DFT results

1. C in Fd-3m: r2SCAN VRH Poisson's ratio 0.068, theoretical Vickers hardness (Hv, empirical model) 82.52 GPa, longitudinal wave velocity of the polycrystalline aggregate 18.29 km/s, transverse wave speed cT in a polycrystalline solid 12.45 km/s, Debye temperature from elastic constants 2268 K; vs experiment: Poisson's ratio = 0.07 (diamond, indenter), microindentation hardness = 100 GPa (diamond), longitudinal speed of sound = 18000 m/s (diamond, average value), transverse speed of sound = 12.8 km/s (diamond), Debye temperature = 1860 K (diamond, approximate)
2. half-Heusler ZrPtPb: r2SCAN VRH Poisson's ratio 0.310, longitudinal wave velocity of the polycrystalline aggregate 4.182 km/s, transverse wave speed cT in a polycrystalline solid 2.196 km/s, Debye temperature from elastic constants 258.8 K
3. gamma-CuBr in F-43m: LDA+U VRH Poisson's ratio 0.397, longitudinal wave velocity of the polycrystalline aggregate 3.657 km/s, transverse wave speed cT in a polycrystalline solid 1.514 km/s, Debye temperature from elastic constants 183.1 K; vs experiment: longitudinal speed of sound = 3.33 km/s (single crystal, low temperature, resonant Brillouin scattering), Debye temperature = 161 K (single crystal, calorimetric, adiabatic calorimetry from 5 K)
4. Rb2SeI6 in Fm-3m: HSE06 VRH Poisson's ratio 0.288, longitudinal wave velocity of the polycrystalline aggregate 1.899 km/s, transverse wave speed cT in a polycrystalline solid 1.037 km/s, Debye temperature from elastic constants 98.31 K
5. antifluorite Rb2O in Fm-3m: HSE06 VRH Poisson's ratio 0.344, longitudinal wave velocity of the polycrystalline aggregate 3.119 km/s, transverse wave speed cT in a polycrystalline solid 1.522 km/s, Debye temperature from elastic constants 172.0 K
6. Rb3NiH6 in Fm-3m: PBEsol VRH Poisson's ratio 0.276, longitudinal wave velocity of the polycrystalline aggregate 3.217 km/s, transverse wave speed cT in a polycrystalline solid 1.790 km/s, Debye temperature from elastic constants 237.2 K
7. HfAu4Zn in F-43m, constrained to the HfCu4Zn lattice: PBEsol VRH Poisson's ratio 0.390, longitudinal wave velocity of the polycrystalline aggregate 6.232 km/s, transverse wave speed cT in a polycrystalline solid 2.647 km/s, Debye temperature from elastic constants 376.8 K
8. AgCu7 in Fm-3m: N12 VRH Poisson's ratio 0.329, longitudinal wave velocity of the polycrystalline aggregate 4.609 km/s, transverse wave speed cT in a polycrystalline solid 2.329 km/s, Debye temperature from elastic constants 336.1 K
9. Rb2PdH6 in Fm-3m: WC VRH Poisson's ratio 0.276, longitudinal wave velocity of the polycrystalline aggregate 2.770 km/s, transverse wave speed cT in a polycrystalline solid 1.541 km/s, Debye temperature from elastic constants 199.1 K
10. HfNbF6 in Fm-3m: WC VRH Poisson's ratio 0.378
11. SrGeH6 in Fm-3m: rev-vdW-DF2 VRH Poisson's ratio 0.305, longitudinal wave velocity of the polycrystalline aggregate 4.484 km/s, transverse wave speed cT in a polycrystalline solid 2.377 km/s, Debye temperature from elastic constants 309.9 K
12. TaZn2 in Fd-3m: HSE06 VRH Poisson's ratio 0.234, longitudinal wave velocity of the polycrystalline aggregate 5.038 km/s, transverse wave speed cT in a polycrystalline solid 2.970 km/s, Debye temperature from elastic constants 398.8 K